Simulation summary

In the lab, NbS (P-6m2) shows a volume of 15.55 Å³/atom (diffraction).
Task: estimate the HSE03 result for NbS (niobium sulfide) (space group I4₁md).
Answer: volume per atom 15 Å³/atom